DFT results

| formula | space group | case | theory | electron effective mass m* [m_e] | experiment |
|---|---|---|---|---|---|
| wurtzite ZnO | P6_3mc, No. 186 | (0001)-plane biaxial strain: +3.6%, cell clamped out of plane | GLLB-SC | 0.22 | unstrained ZnO (P63mc): electron mass = 0.3 m_e |